First-principles data

According to r2SCAN meta-GGA, Lu₂OS₂ [#14] (under an applied pressure of 7.5 GPa) has a longest center-to-vertex distance in the Lu coordination polyhedron of 2.205 angstrom and a volume change of -6.248 %.
At the r2SCANh level, Sn₃HfSSe₇ [#8] shows a calculated band gap of 0.66 eV.
At the CHGNet 0.3.0 (machine-learned potential) level, TiB (titanium monoboride) [#62] ((010) plane strained biaxially by -1.2%) shows a volume of 10.6 Å³ per atom. In the lab, unstrained TiB (Pnma) shows a volume of 10.67 Å³/atom (diffraction).
According to DFT (PBEsol), Mg₄CdSnS₆ [#10] has an isotropic aggregate V_S of 3.357 km/s and a Debye temperature from elastic constants of 416.9 K.
According to DFT (PBEsol), NaAgMnH₆ [#216] (remark: doubtful) has a m_e* of 1.06 m_0.
According to r2SCAN meta-GGA, SrCaHf₂O₆ [#123] (at the lattice parameters of SrPbHf₂O₆) has an average nearest-neighbour interatomic distance of 2.220 angstrom and a ⟨d⟩ from the Ca site to its 12 NNs of 2.892 angstrom.
At the r2SCAN meta-GGA level, Hf2Ti2In [Pmmm] (+2% biaxial strain in the (001) plane, other dimensions held) shows a near-Fermi-level density of states (DOS, window half-width ≈ 0.2 eV) of 0.965 states/eV per atom and a half-trace of the in-plane stress tensor (compression negative) of 4.640 GPa.
According to HSE06 hybrid DFT, Nb₅CN₄ [#166] (under an applied pressure of 15 GPa) has a near-Fermi-level density of states (DOS, window half-width ≈ 0.2 eV) of 0.370 states/eV per atom.
At the DFT-LDA level, CaAu₅Si₂ [#71] (+1% strain along the [010] axis, no transverse cell relaxation) shows a near-Fermi-level density of states (DOS, window half-width ≈ 0.2 eV) of 0.316 states/eV per atom.
According to r2SCAN meta-GGA, NaLaZr₂O₆ [#123] (at the lattice parameters of NaLaTi₂O₆) has an average nearest-neighbour interatomic distance of 2.086 angstrom and a ⟨d⟩ from the Zr site to its 6 NNs of 1.958 angstrom.
According to DFT (PBEsol), CrBi₄Te₇ [#12] has a magnetization M of 0.33 μB/atom.
At the PET-OMat-S (machine-learned potential) level, Ta₂Nb₂CrN₅ [#187] shows a frequency of the lowest Γ-point optical mode (negative values denote imaginary frequencies) of 68.79 1/cm.
According to PET-MAD-S 1.6 (machine-learned potential), ScAuGa [#187] has a C44 of 44.20 GPa, a largest normal-mode wavenumber at the simulation cell's Brillouin-zone center of 233.7 1/cm, a Voigt-Reuss-Hill Poisson ratio ν_VRH of 0.306, a speed of sound (longitudinal, polycrystalline) of 4.077 km/s, an isotropic aggregate V_S of 2.154 km/s and a Debye temperature from elastic constants of 270.7 K.
According to r2SCAN meta-GGA, FeTlO₃ [#148] (under +0.75% shear between [1-100] and [11-20]) has a maximum local spin moment of 2.418 μ_B, a ΔE vs. the undeformed cell of 0.107 meV atom⁻¹ and a shear component of the stress tensor of 0.342 GPa.
According to r2SCAN meta-GGA, Ba2SnP2 [Immm] has a theoretical density of 5.260 g/cm3, an average nearest-neighbour interatomic distance of 2.852 angstrom, a cell parameter a of 4.687 angstrom, a b-axis length of 6.243 angstrom, a length of lattice vector c of 9.825 angstrom and a ⟨d⟩ from the P site to its 9 NNs of 3.184 angstrom.
At the HSE06+D3(BJ) level, C₁₆H₄Cl₄N₄ [#2] ((010) plane strained biaxially by -0.5%) shows a m_e* of 3.56 m_0.